When Al2NP [P3m1] (-0.75% (10-10) biaxial strain) is calculated with PBE, the calculated band gap is 0.00 eV.
When a two-dimensional structure of WSe2 (tungsten diselenide) is calculated with HSE06 (remark: doubtful: the run may have ended in a false, metastable or unconverged electronic or spin state), the calculated band gap is 0.00 eV.
When MnSe (manganese(II) selenide) [R-3m] is calculated with PBE, the calculated band gap is 0.59 eV. In experiments on MnSe (NaCl type, Fm-3m), the band gap is 2.5 eV.
When K2BaSnO4 [C2/m] (+2.4% (100) biaxial strain) is calculated with PBE, the calculated band gap is 1.57 eV.
When RbCdBr3 [P63/mmc] is calculated with PBEsol, the calculated band gap is 2.68 eV.
We ran GW (G0W0 from PBE) on fluorite cadmium(II) fluoride and found that its calculated band gap is 5.70 eV. In the lab, it shows a band gap of 7.8 eV (an indirect gap, at an unstated temperature).
When Ba2LaTaO6 [C2/m] is calculated with HSE06@PBE, the calculated band gap is 5.36 eV.
When Ge7SeTe6 [R3] (-2.4% (0001) biaxial strain) is calculated with HSE06@PBE, the calculated band gap is 0.52 eV.
When ordered Cs1.5Na1.5OBr [Fmmm] is calculated with HSE06@PBE, the calculated band gap is 2.39 eV.
We ran PBE+D3(BJ) on AuCu2I3 [P3m1] (under uniaxial strain of +2.4% in the [11-20] direction) and found that its calculated band gap is 0.57 eV.
When GeSiS4 [I-4] (+3.6% uniaxial strain along [110]) is calculated with PBE, the calculated band gap is 2.40 eV.
When YRh5 [P6/mmm] is calculated with WC, the calculated band gap is 0.00 eV. As measured, it has a band gap of 0 eV (a metal, no gap).
We ran HSE06@PBE on TeI2 (tellurium diiodide) [P42/mnm] and found that its calculated band gap is 1.11 eV.
When InAl2P3 [Imm2] is calculated with PBEsol+SOC, the calculated band gap is 1.41 eV.
We ran SCAN on TaNb2CN2 [C2] and found that its calculated band gap is 0.00 eV.
When AlSbP2Br2 [P2/m] is calculated with PBEsol+D3(BJ), the calculated band gap is 0.00 eV.
We ran HSE06@PBE on InAl2GaPAs3 [Pm] and found that its calculated band gap is 1.82 eV.
When AlN (aluminum nitride) [P-6m2] is calculated with LDA (remark: doubtful: it relaxed to a cell whose proportions differ from the given one's by over 8%), the calculated band gap is 1.94 eV. Measurements on AlN (wurtzite, P63mc) find a band gap of 6.2 eV (300 K, direct).
When TeSe5 [C2] (C2 order with 33% unlike pairs) is calculated with PBE+D3(BJ), the calculated band gap is 0.19 eV.
We ran PBE on CoPt2Ni2Si4 [P3m1] (under uniaxial strain of -1% in the [0001] direction) and found that its calculated band gap is 0.00 eV.
When La2AlNiO6 [P4/mmm] (-0.5% biaxial strain in the (001) plane) is calculated with RPBE, the calculated band gap is 0.00 eV.
When K2TiWO6 [P4/mmm] is calculated with r2SCAN+rVV10, the calculated band gap is 0.00 eV.
We ran PBE on HfSe2 (hafnium diselenide) [P42/nmc] (remark: doubtful: so small a gap may close between the k-points) and found that its calculated band gap is 0.08 eV. In the lab, HfSe2 (P-3m1) shows a band gap of 1.13 eV.
We ran WC on Re3Mn3Pt2 [Amm2] and found that its calculated band gap is 0.00 eV.
When Pb2BiNbO6 [P4/mmm] is calculated with HSE06, the calculated band gap is 0.00 eV.
When Sr2N (strontium subnitride) [R-3m] is calculated with r2SCAN+rVV10, the calculated band gap is 0.00 eV.
When Y2SSe2 [P-6m2] is calculated with GW (G0W0 from PBE), the calculated band gap is 2.09 eV.
When ordered Zr0.25Ti0.75MoSi2 [C2] (under uniaxial strain of -0.75% in the [100] direction) is calculated with PBEsol, the calculated band gap is 0.00 eV.
When zinc-blende boron phosphide [F-43m] is calculated with PBE, the calculated band gap is 1.23 eV. When it is measured, the band gap is 2.0 eV (298 K).
We ran TPSS on LaFe4P12 [Im-3] and found that its calculated band gap is 0.00 eV. Measurements on it find a band gap of 0 eV (a metal, no gap).
We ran r2SCAN on ordered ZnS0.25Se0.25Te0.5 [P3m1] and found that its calculated band gap is 0.83 eV.
We ran PBE0 on InGaAl2P4 [P3m1] (+1.5% biaxial strain in the (0001) plane) and found that its calculated band gap is 2.44 eV.